Crystal	Symmetry	Functional	Atomic volume [Å³ per atom]	experimental value
Ti4PtZn3	Pmma, #51	r²SCAN	15	-
RbLaTeCl2	Cmcm, #63	r2SCAN+rVV10	36	-
Sr3AlTi2O9	P-3m1, #164	r²SCAN	12	-
CsScO2	I-42d	r²SCAN	21	-
Rb2PdIBr3	Amm2, #38	r2SCAN+rVV10	38	-
Cs2PbHgF6	Fm-3m, #225	r²SCAN	21	-
Hf4CoCu	P4/mmm, #123	r²SCAN	18	-
La2MgGe3	Pnma, #62	r²SCAN	25	-
Y3Ru2Ga4	C2/m, #12	r²SCAN	20	-
Y3TeSe2	P-3m1, #164	r2SCAN+rVV10	25	-
Ti8CuSn2	C2/m, #12	r²SCAN	17	-
TcAlSi	P4/nmm, #129	r²SCAN	13	-
Sc10Sn3As3	P-62m, #189	r²SCAN	21	-
SrLa2GeN4	Cmcm	r²SCAN	17	-
CrAu4Zn3	R-3m	r²SCAN	16	-
VCoRuAl	F-43m, #216	r²SCAN	13	-
BaSrIn	C2/m, #12	r²SCAN	48	-
AcAlNpO6	P312, #149	r²SCAN	15	-
Cr4ZnGaC2	P-6m2, #187	r²SCAN	12	-
Sr2NpTe4	Pbam, #55	r2SCAN+rVV10	37	-
SrWON2	P1, #1	r²SCAN	13	-
C18H14F2N2Si	P-1, #2	r2SCAN+rVV10	10	-
CaZrWO6	P-31c	r²SCAN	13	-
ScNi3Ga2	P6/mmm, #191	r²SCAN	14	-
Rb3As2	C2/c	r2SCAN+rVV10	36	-
Tl2Cr3O12	Pbcn, #60	r²SCAN	15	volume 14.35 Å³/atom (293 K, diffraction)
Ca5Cu2Ga	I4/mcm, #140	r²SCAN	27	-
Na3PuCl8	P2	r2SCAN+U	30	-
TbRhGe	Pnma, #62	r²SCAN	19	volume 18.94 Å³/atom (diffraction)
Y5CS5	C2/m	r²SCAN	22	-
BaBi2S4	Cc, #9	r2SCAN+rVV10	27	-
Sr2CoNbO6	Fm-3m	r2SCAN+U	12	-